Crystal & Symmetry & experiment & Theory & Result \\
\hline
AgCo₄GaSe₈ & F4̄3m & - & Boltzmann equation in the hybrid HSE06 & relative weight of the Wigner coherence term in κ_lat at 300 K (BTE with the HSE06 hybrid functional) 2.65 %; anisotropy factor κ_lat(max)/κ_lat(min) at T = 300 K from the BTE with the HSE06 hybrid functional 1.00; smallest eigenvalue of κ_lat (HSE06, phonon BTE, T = 300 K) 8.71 W m⁻¹ K⁻¹; HSE06 average phonon linewidth-to-frequency ratio at 300 K 0.8 %; κl,avg (HSE06, T = 300 K) 8.71 W m⁻¹ K⁻¹ \\
wurtsalt ZnZrN2 & P3m1 & - & Boltzmann equation in the hybrid HSE06 & relative weight of the Wigner coherence term in κ_lat at 300 K (BTE with the HSE06 hybrid functional) 2.48 %; anisotropy factor κ_lat(max)/κ_lat(min) at T = 300 K from the BTE with the HSE06 hybrid functional 1.07; smallest eigenvalue of κ_lat (HSE06, phonon BTE, T = 300 K) 8.87 W m⁻¹ K⁻¹; average phonon linewidth-to-frequency ratio at 300 K from the Boltzmann transport equation with HSE06 2.99 %; κl,avg (HSE06, T = 300 K) 9.3 W m⁻¹ K⁻¹ \\
orthorhombic perovskite ScAlO₃ & - & - & Boltzmann equation in the hybrid HSE06 & relative weight of the Wigner coherence term in κ_lat at 300 K (BTE with the HSE06 hybrid functional) 6.00 %; anisotropy factor κ_lat(max)/κ_lat(min) at T = 300 K from the BTE with the HSE06 hybrid functional 1.16; smallest eigenvalue of κ_lat (HSE06, phonon BTE, T = 300 K) 10.09 W m⁻¹ K⁻¹; average phonon linewidth-to-frequency ratio at 300 K from the Boltzmann transport equation with HSE06 1.30 %; κl,avg (HSE06, T = 300 K) 10.86 W m⁻¹ K⁻¹ \\
ThOS & P4/nmm & - & Boltzmann equation in the hybrid HSE06 & relative weight of the Wigner coherence term in κ_lat at 300 K (BTE with the HSE06 hybrid functional) 1.19 %; anisotropy factor κ_lat(max)/κ_lat(min) at T = 300 K from the BTE with the HSE06 hybrid functional 1.69; smallest eigenvalue of κ_lat (HSE06, phonon BTE, T = 300 K) 7.50 W m⁻¹ K⁻¹; average phonon linewidth-to-frequency ratio at 300 K from the Boltzmann transport equation with HSE06 1.27 %; HSE06-BTE ⟨κl⟩ at 300 K 10.95 W m⁻¹ K⁻¹; HSE06 mean lattice thermal conductivity κ_lat at 300 K including boundary scattering in 20 nm grains 4.28 W m⁻¹ K⁻¹ \\
HgGa₄As₄S & R3m & - & Boltzmann equation in the hybrid HSE06 & relative weight of the Wigner coherence term in κ_lat at 300 K (BTE with the HSE06 hybrid functional) 1.58 %; anisotropy factor κ_lat(max)/κ_lat(min) at T = 300 K from the BTE with the HSE06 hybrid functional 4.20; smallest eigenvalue of κ_lat (HSE06, phonon BTE, T = 300 K) 2.18 W m⁻¹ K⁻¹; average phonon linewidth-to-frequency ratio at 300 K from the Boltzmann transport equation with HSE06 1.21 %; HSE06-BTE ⟨κl⟩ at 300 K 6.81 W m⁻¹ K⁻¹; HSE06 mean lattice thermal conductivity κ_lat at 300 K including boundary scattering in 20 nm grains 2.79 W m⁻¹ K⁻¹ \\
Rb₂PdP₂ & Cmcm & - & Boltzmann equation in the hybrid HSE06 & relative weight of the Wigner coherence term in κ_lat at 300 K (BTE with the HSE06 hybrid functional) 12.79 %; anisotropy factor κ_lat(max)/κ_lat(min) at T = 300 K from the BTE with the HSE06 hybrid functional 2.17; smallest eigenvalue of κ_lat (HSE06, phonon BTE, T = 300 K) 0.56 W m⁻¹ K⁻¹; average phonon linewidth-to-frequency ratio at 300 K from the Boltzmann transport equation with HSE06 3.43 %; κl,avg (HSE06, T = 300 K) 0.838 W m⁻¹ K⁻¹ \\
Mg₂CdZnS₄ & I4̄2m & - & Boltzmann equation in the hybrid HSE06 & relative weight of the Wigner coherence term in κ_lat at 300 K (BTE with the HSE06 hybrid functional) 1.25 %; anisotropy factor κ_lat(max)/κ_lat(min) at T = 300 K from the BTE with the HSE06 hybrid functional 1.33; smallest eigenvalue of κ_lat (HSE06, phonon BTE, T = 300 K) 8.66 W m⁻¹ K⁻¹; average phonon linewidth-to-frequency ratio at 300 K from the Boltzmann transport equation with HSE06 1.12 %; HSE06-BTE ⟨κl⟩ at 300 K 10.58 W m⁻¹ K⁻¹; HSE06 mean lattice thermal conductivity κ_lat at 300 K including boundary scattering in 20 nm grains 2.62 W m⁻¹ K⁻¹ \\
columbite CaNb₂O₆ & - & - & Boltzmann equation in the hybrid HSE06 & relative weight of the Wigner coherence term in κ_lat at 300 K (BTE with the HSE06 hybrid functional) 15.00 %; anisotropy factor κ_lat(max)/κ_lat(min) at T = 300 K from the BTE with the HSE06 hybrid functional 1.95; phonon thermal conductivity κph at 300 K in the direction of poorest heat conduction, calculated with HSE06 2.86 W m⁻¹ K⁻¹; average phonon linewidth-to-frequency ratio at 300 K from the Boltzmann transport equation with HSE06 2.10 %; HSE06-BTE ⟨κl⟩ at 300 K 3.79 W m⁻¹ K⁻¹ \\
zincblende BP & - & thermal conductivity 350 W/(m K) (300 K) & Boltzmann equation in the hybrid HSE06 & relative weight of the Wigner coherence term in κ_lat at 300 K (BTE with the HSE06 hybrid functional) 0.11 %; anisotropy factor κ_lat(max)/κ_lat(min) at T = 300 K from the BTE with the HSE06 hybrid functional 1.00; smallest eigenvalue of κ_lat (HSE06, phonon BTE, T = 300 K) 555.52 W m⁻¹ K⁻¹; average phonon linewidth-to-frequency ratio at 300 K from the Boltzmann transport equation with HSE06 0.14 %; κl,avg (HSE06, T = 300 K) 555.5 W m⁻¹ K⁻¹ \\
CuZn₂GaTe₄ & I4̄2m & - & Boltzmann equation in the hybrid HSE06 & relative weight of the Wigner coherence term in κ_lat at 300 K (BTE with the HSE06 hybrid functional) 1.27 %; anisotropy factor κ_lat(max)/κ_lat(min) at T = 300 K from the BTE with the HSE06 hybrid functional 1.04; smallest eigenvalue of κ_lat (HSE06, phonon BTE, T = 300 K) 10.51 W m⁻¹ K⁻¹; average phonon linewidth-to-frequency ratio at 300 K from the Boltzmann transport equation with HSE06 1.10 %; κl,avg (HSE06, T = 300 K) 10.66 W m⁻¹ K⁻¹ \\
Sr2CuTeO6 & I4/m & - & Boltzmann equation in the hybrid HSE06 & relative weight of the Wigner coherence term in κ_lat at 300 K (BTE with the HSE06 hybrid functional) 18.80 %; HSE06 average phonon linewidth-to-frequency ratio at 300 K 5.4 % \\
YInTe₂ & R3̄m & - & Boltzmann equation in the hybrid HSE06 & relative weight of the Wigner coherence term in κ_lat at 300 K (BTE with the HSE06 hybrid functional) 8.84 %; anisotropy factor κ_lat(max)/κ_lat(min) at T = 300 K from the BTE with the HSE06 hybrid functional 1.44; smallest eigenvalue of κ_lat (HSE06, phonon BTE, T = 300 K) 0.79 W m⁻¹ K⁻¹; average phonon linewidth-to-frequency ratio at 300 K from the Boltzmann transport equation with HSE06 4.26 %; κl,avg (HSE06, T = 300 K) 1 W m⁻¹ K⁻¹ \\